Computed values

| crystal | space group | case | experimental value | functional | result |
|---|---|---|---|---|---|
| HfMoC2 | P4/mmm, #123 | - | - | DFT-r2SCAN | V/N 11.3 Å3/atom |
| Y4In2O9 | Cmc21 | - | - | DFT-HSE06 | calculated Eg^dir 4.22 eV; volumetric mass density 5.67 g/cm^3; energy above the convex hull of competing phases 33 meV atom⁻¹ |
| Cr2NbN3 | P6_3/mmc, #194 | - | - | DFT-r2SCAN | formation energy per atom -1.01 eV per atom |
| Ca4Ti5N9 | C2/m, #12 | - | - | DFT-r2SCAN | magnetic moment 0.00 μB per atom |
| Nd2MgO3 | Immm, #71 | spin-orbit: if heavy | - | anisotropic Eliashberg theory in r²SCAN | Tc (anisotropic Eliashberg, r2SCAN, any SOC correction included) 0.0 K |
| Sr2AgInAsPH2 | R3m, #160 | - | - | DFT-r2SCAN | magnetic moment 0.00 μB per atom |
| Ag2Mo3Te6 | P-31m, #162 | gap: HSE06, wavelength: 340, period: 93, width: 28, height: 140 | - | r²SCAN+rVV10, with independent particles | film refractive index at 340 nm 3.55; 340 nm k value of the film 2.46 |
| MgBe5N4 | P2/m, #10 | - | - | DFT-HSE06 | formation energy per atom -1.09 eV per atom |
| Hf3TeSe5 | P31m, #157 | - | - | r²SCAN+rVV10 | bulk modulus B 32 GPa |
| HfSn2O6 | Pnnm, #58 | - | - | DFT-r2SCAN | formation energy per atom -2.50 eV per atom |
| SrPoSe3 | Pnma, #62 | - | - | vdW-DF-cx | magnetic moment 0.00 μB per atom |
| Na3Te2Br | R-3c, #167 | - | - | r²SCAN+rVV10 | modulus of rigidity (G) 8 GPa; elastic modulus (E) 23 GPa |
| CrGeS3 | R-3 | - | - | r²SCAN+rVV10 | V/N 19.4 Å3/atom |
| Mn4FeAl5Si5 | I4mm | - | - | DFT-r2SCAN | formation energy per atom -0.28 eV per atom |
| CaCu2Si2 | I4/mmm, #139 | - | - | PBEsol with the coupling to phonons | γ 4.39 mJ/(mol K²) |
| ZnSn2Cl6 | P1, #1 | gap: HSE06 | - | r²SCAN with the gap of HSE06, with independent particles | thickness for OD 3 at 193 nm 85 nm; film refractive index at 193 nm 1.98; 193 nm k value of the film 1.25 |
| BiGaO3 | R3c | - | - | DFT-r2SCAN | magnetic moment 0.00 μB per atom |
| TaMoAs2 | P-6m2, #187 | - | - | DFT-r2SCAN | formation energy per atom -0.41 eV per atom |
| TlAgO2 | I4/mmm | - | - | DFT-r2SCAN | bulk modulus B 64 GPa |
| NaLuCd2Te4 | P-3m1, #164 | - | - | DFT-r2SCAN | modulus of rigidity (G) 15 GPa; elastic modulus (E) 39 GPa |
| SrMo2O7 | C2/c, #15 | temperature: 100 | - | Boltzmann equation in r²SCAN | mean fractional phonon linewidth at T = 100 K from r²SCAN Boltzmann transport calculations 32.96 % |
| Hf3MoAl2 | P-3m1, #164 | (11-20) slab | - | DFT-r2SCAN | γ_surf 2.13 J m-2 |
| BiNi6O8 | Fm-3m, #225 | - | - | DFT-r2SCAN | site magnetic moment (max.) 1.59 μB; spontaneous magnetization 0.06 T; Fermi-level spin polarization magnitude 64 %; energy of the lowest non-ferromagnetic order relative to the ferromagnetic state -132.1 meV per magnetic atom |
| molybdenum mononitride (MoN) | P-6m2, #187 | - | MoN (P63mc): bulk modulus 345 GPa (powder, synchrotron X-ray diffraction in a diamond anvil cell) | DFT-r2SCAN | bulk modulus B 370 GPa |